According to rev-vdW-DF2, ordered InGaTe₀.₅S₂.₅ in #8 has a volume of 24.3 Å³/atom. According to OFR2, Mg2ZnNiO4 in Cmmm (remark: not the ground state) has a volume of 9.3 Å³/atom. At the DFT-PBEsol level, SrZrAs₂O₈ in #12 shows a volume of 15.1 Å³/atom. At the DFT-r2SCAN level, HfMn₆Sn₆ in #191 (remark: doubtful) shows a volume of 18.8 Å³/atom. At the PET-OMat-S (machine-learned potential) level, ordered AgSbSe₂.₅S₀.₅ in #8 shows a volume of 28.0 Å³/atom. According to EAM (force field), TiTaMo₂ in #99 has a volume of 16.5 Å³/atom. According to DFT-r2SCAN, La₃CoGa₃Sn₂ in #189 has a volume of 24.3 Å³/atom. According to r2SCAN+SOC, RhPt2Zn3 in P4/mmm has a volume of 13.8 Å³/atom. According to DFT-PBEsol, Ga3AlPAs3 in P3m1 has a volume of 22.0 Å³/atom. According to PET-OMAD-S (machine-learned potential), Ag₆CdHg₂Sn₃S₆Se₆ in #1 has a volume of 25.5 Å³/atom. At the SevenNet-0 (machine-learned potential) level, Pb₃TeO₄I₂ in #38 shows a volume of 23.6 Å³/atom. According to optPBE-vdW, HfTiCrIr in #139 has a volume of 15.8 Å³/atom. When Rb2AgNbS4 (Fddd) is measured, the volume is 29.60 Å³/atom (diffraction). At the DFT-HSE06 level, Rb₂AgNbS₄ in #70 shows a volume of 31.0 Å³/atom. According to PET-MAD-S 1.6 (machine-learned potential), Na₄MoN₂SO in #1 has a volume of 17.5 Å³/atom. According to MACE-MPA-0 (machine-learned potential), ordered LaPd₂Zn₁.₅Hg₀.₅ in #21 has a volume of 20.6 Å³/atom. According to DFT-PBEsol, Sr₂Ru₃O₈ in #12 (remark: doubtful) has a volume of 13.5 Å³/atom.